First-principles data

SrHf5 (P2/m), +2.25% uniaxial strain along [010], other dimensions held by r2SCAN -> calculated electronic band gap 0.00 eV
WMoS4, two-dimensional structure, -2% in-plane uniaxial strain perpendicular to the shortest lattice vector by HSE06@PBE -> calculated electronic band gap 2.33 eV
Hf2ZrNbS8 (P-3m1, #164), -3% biaxial strain parallel to (0001), zero out-of-plane strain by PBE -> calculated electronic band gap 0.00 eV
KInTi2O6 (I-42m, #121), at p = 4 GPa by LAK -> calculated electronic band gap 2.50 eV
GeSi4C5 (P3m1), on the lattice of SnSi4C5 by HSE06@PBE -> calculated electronic band gap 2.66 eV
NaBiS2 (sodium bismuth disulfide) (R-3m, #166) by PBE -> calculated electronic band gap 1.48 eV [measured: NaBiS2 (alloy, Fm-3m): band gap = 1.4 eV (nanostructure, optical absorption)]
InGa2N3 (P3m1) by PBEsol+D3(BJ) -> calculated electronic band gap 0.44 eV
Sn3S4Se2 (Cm, #8), (001) plane strained biaxially by -2.25% by LDA -> calculated electronic band gap 0.59 eV
RhHgPb4 (I422, #97), uniaxial [100] strain of -0.75% by r2SCAN -> calculated electronic band gap 0.00 eV
Ta2N (tantalum heminitride) (P6_3/mmc, #194), using the Re2N cell parameters by PBE -> calculated electronic band gap 0.00 eV [measured: unstrained Ta2N (phase not stated): band gap = 0 eV (metallic, no gap)]
Cs2K3AgO2Te (P-4m2, #115) by PBEsol -> calculated electronic band gap 1.18 eV
PdAu2Cu (P3m1), at 8 GPa by revTPSS -> calculated electronic band gap 0.00 eV